{"compound": "ScAuFr2Br2Cl4", "space_group": "I4/mmm, no. 139", "method": "PET-MAD-S 1.6 (machine-learned potential)", "volume [Å³ per atom]": 32.5}
{"compound": "Cu2CaS2", "space_group": "P-3m1, no. 164", "method": "DFT-r2SCAN", "volume [Å³ per atom]": 17.1}
{"compound": "BiSb3STe5", "space_group": "Pm, no. 6", "system": "uniaxially strained by +1.2% along [001]", "method": "r²SCAN+D3(BJ)", "volume [Å³ per atom]": 32.3}
{"compound": "Ga3SrBa2", "space_group": "P-1, no. 2", "method": "SOGGA11", "volume [Å³ per atom]": 43.7}
{"compound": "Bi2Mg4O", "space_group": "I4/mmm, no. 139", "method": "vdW-DF3-opt1", "volume [Å³ per atom]": 20.1}
{"compound": "Ru4GeSi", "space_group": "P4/mmm", "method": "DFT-r2SCAN", "volume [Å³ per atom]": 15.1}
{"compound": "magnesium orthosilicate", "space_group": "P-3m1, no. 164", "method": "DFT-r2SCAN", "volume [Å³ per atom]": 10.4, "experiment": "Mg2SiO4 (Pnma): volume = 10.34 Å³/atom (diffraction)"}
{"compound": "Ag2Pt3PdS6", "space_group": "C2/m, no. 12", "method": "r²SCAN+SOC", "volume [Å³ per atom]": 18.7}
{"compound": "BeK2GeTe4", "space_group": "I-4, no. 82", "method": "rSCAN", "volume [Å³ per atom]": 33.8}
{"compound": "W5Ti3", "space_group": "I-4m2, no. 119", "method": "r²SCAN+SOC", "volume [Å³ per atom]": 15.9}
{"compound": "TiMo3Si2C6", "space_group": "P3m1", "system": "+1.5% uniaxial strain along [0001]", "method": "r²SCAN-L", "volume [Å³ per atom]": 12.1}
{"compound": "Ru3AgYb2Si4", "space_group": "C222, no. 21", "method": "DFT-r2SCAN", "volume [Å³ per atom]": 16.9}
{"compound": "AuPt", "space_group": "P4/mmm, no. 123", "system": "superlattice with a 1 + 1 repeat", "method": "DFT (LDA)", "volume [Å³ per atom]": 15.6}
{"compound": "V4PdSi5", "space_group": "P4/mmm", "method": "DFT-r2SCAN", "volume [Å³ per atom]": 13.0}
{"compound": "TiNb3C2Ge2", "space_group": "P3m1, no. 156", "method": "DFT-r2SCAN", "volume [Å³ per atom]": 14.1}
{"compound": "Au2SrO4", "space_group": "I4_1/a, no. 88", "method": "DFT-PBEsol", "volume [Å³ per atom]": 13.8, "experiment": "volume = 13.88 Å³/atom (diffraction)"}